Calculated properties

r²SCAN+rVV10 run on TmIn3 (space group Pm-3m) finished: a-axis length = 4.546 angstrom [expt.: a = 4.549 Å (diffraction)]